NbAu2 (P6/mmm): calculated and measured properties

Volume
- calculated, rMS-RPBEl: 16.95 Å³/atom
- calculated, revPBE: 17.79 Å³/atom
- calculated, MS-PBEl: 16.86 Å³/atom
- calculated, MACE-MPA-0 (a learned potential that was trained on PBE), at its own relaxed structure and not DFT's: 17.5 Å³/atom
- calculated, r2SCAN: 17.21 Å³/atom
- calculated, PET-MAD-S 1.6 (machine-learned potential): 17.26 Å³/atom
- calculated, r2SCAN+rVV10: 17 Å³/atom
- calculated, LDA: 16.5 Å³/atom
- calculated, PBE: 17.54 Å³/atom
- calculated, PBE0: 17.07 Å³/atom
- calculated, MACE-MPA-0 (machine-learned potential): 17.5 Å³/atom
- calculated, OFR2: 16.91 Å³/atom
- calculated, MS2: 16.81 Å³/atom
- calculated, HSE06: 17.06 Å³/atom
- experiment: 16.69 Å³/atom (diffraction)
- experiment: 16.89 Å³/atom (diffraction)

Lattice constant c
- calculated, r2SCAN0: 2.708 Å
- calculated, PBEsol: 2.728 Å
- calculated, HSE06: 2.723 Å
- calculated, BLYP: 2.809 Å
- calculated, PBE: 2.764 Å
- calculated, PBE0: 2.722 Å
- calculated, LAK: 2.792 Å
- calculated, vdW-DF2: 2.847 Å
- calculated, B3LYP: 2.759 Å
- calculated, rev-vdW-DF2: 2.748 Å
- calculated, LDA: 2.708 Å
- calculated, r2SCAN-L: 2.76 Å
- calculated, r2SCAN: 2.743 Å
- calculated, r2SCANh: 2.726 Å
- experiment: 2.73 Å (diffraction)
- experiment: 2.72 Å (diffraction)

Lattice constant a
- calculated, PBE: 4.689 Å
- calculated, PBEsol: 4.622 Å
- calculated, HSE06+D3: 4.586 Å
- calculated, HSE06: 4.648 Å
- calculated, r2SCAN: 4.661 Å
- calculated, PBE+D3: 4.633 Å
- calculated, BEEF-vdW: 4.725 Å
- calculated, PBE0: 4.661 Å
- calculated, revPBE: 4.712 Å
- calculated, r2SCAN+D4: 4.649 Å
- calculated, vdW-DF2: 4.847 Å
- calculated, RPBE: 4.722 Å
- calculated, LDA: 4.589 Å
- calculated, OFR2: 4.636 Å
- experiment: 4.61 Å (diffraction)
- experiment: 4.63 Å (diffraction)